Simulation summary

Ti2TaMoCo8 [P3m1, No. 156]; PET-OMat-S (machine-learned potential); elastic stiffness coefficient c44: 62.86 GPa
Sn5S2Se8 [P-3m1, No. 164]; PBE+D3(BJ) (remark: doubtful); mean atomic volume: 24.8 Å³ per atom
fluorite-type SnO2; GGA-PBEsol; mean atomic volume: 11.0 Å³ per atom; vs expt.: SnO2 (P42/mnm): volume = 11.92 Å³/atom (diffraction)
SrCa3Zn2N4 [Amm2, No. 38]; PBE+D3(BJ); theoretical lowest direct band-gap energy E_dir: 0.850 eV
La3ScAg4 [Im-3m, No. 229]; GGA-PBE; mean atomic volume: 26.2 Å³ per atom
Bi2TaNb3Ge4Sb2 [I4mm, No. 107]; GGA-PBEsol; DOS within ~0.4 eV of E_F: 0.306 states/eV per atom
MgCu4O5 [I-4, No. 82]; GGA-PBE; DOS within ~0.2 eV of E_F: 0.927 states/eV per atom
chalcopyrite ZnSnAs2; r2SCANh; theoretical band gap: 0.58 eV; vs expt.: band gap = 0.7 eV (polycrystal, thermal gap from Arrhenius slope of high-temperature conductivity)
Cd2HgTe3 [Imm2]; Stillinger-Weber (force field); Voigt–Reuss–Hill shear modulus: 17.97 GPa; Young's modulus (Voigt–Reuss–Hill average): 47.24 GPa; Poisson's ratio (Voigt–Reuss–Hill average): 0.315; polycrystalline P-wave velocity: 3.173 km/s; transverse wave speed c_T in a polycrystalline solid: 1.650 km/s; θ_D from the mean sound velocity: 169.9 K
TiReFeNi [P4mm]; MACE-MPA-0 (machine-learned potential); bulk modulus: 182 GPa
In2Ge2O5 [P-3m1], on the lattice of Lu2Ge2O5; r2SCAN+rVV10+SOC; theoretical band gap: 0.44 eV
SrMgF4 [P4/mmm, No. 123]; WC; mean atomic volume: 13.0 Å³ per atom; vs expt.: SrMgF4 (P21): volume = 13.20 Å³/atom (150 K, diffraction)
fcc Al; GGA-PBEsol; DOS within ~0.2 eV of E_F: 0.391 states/eV per atom; average Fermi velocity: 14.95 10⁵ m/s; Voigt–Reuss–Hill shear modulus: 34.73 GPa; Young's modulus (Voigt–Reuss–Hill average): 91.45 GPa; elastic stiffness coefficient c11: 122.2 GPa; elastic stiffness coefficient c12: 63.49 GPa; vs expt.: shear modulus = 26.1 GPa, Young's modulus = 70 GPa (thin rod), C11 = 108 GPa (fcc), C12 = 61.3 GPa (fcc)
PbSnGeTe4, 2D sheet, -0.8% biaxial strain in its plane; GGA-PBE; DOS within ~0.2 eV of E_F: 0.527 states/eV per atom
Cu2ScGaO4 [P-3m1]; LDA; theoretical lowest direct band-gap energy E_dir: 1.707 eV
Zn [R-3m]; GGA-PBEsol; theoretical density: 7.667 g/cc; avg. NN distance r_NN: 2.678 angstrom; cell parameter a: 2.755 angstrom; unit-cell parameter c: 6.462 angstrom; mean Zn-site bond distance (CN = 12): 2.716 angstrom; vs expt.: Zn (hcp, P63/mmc): density = 7.15 g/cm³
LaTiGe [P4/nmm, No. 129]; GGA-PBE; E_f: -0.60 eV atom⁻¹
GeSi5C6 [P3m1, No. 156]; GGA-PBE; theoretical band gap: 1.70 eV
Cd5ZnS6 [P3m1]; CHGNet 0.3.0 (machine-learned potential); mean atomic volume: 25.3 Å³ per atom
Ge3Si3N8 [R3]; PET-OMat-S+D3(BJ) (machine-learned potential); lowest ω_opt(Γ) (< 0 if imaginary): 167.5 cm⁻¹
NaSnP [P63mc, No. 186], +3% biaxial strain in the (10-10) plane; GGA-PBE; strain energy: 8.770 meV atom⁻¹; avg. in-plane stress (+ = tension): 1.682 GPa
Zr2NiSiP [C2/m, No. 12]; GGA-PBE; cell parameter a: 9.785 angstrom; b: 3.824 angstrom; unit-cell parameter c: 9.606 angstrom; β (conventional cell): 119.1 degrees
Zr5C3Si2 [R-3m, No. 166]; r²SCAN; E_f: -0.93 eV atom⁻¹
KLaTiO4 [P4/nmm], -0.8% biaxial strain in the (001) plane; LDA; conduction-band effective mass: 0.78 mₑ